How well do first-principles methods describe vaterite-type YBO3 (C2/c)?

Bulk modulus: expt.: 164 GPa (monoclinic pseudo-vaterite, high-pressure powder XRD) | calculated: DFT (r2SCAN) 176 GPa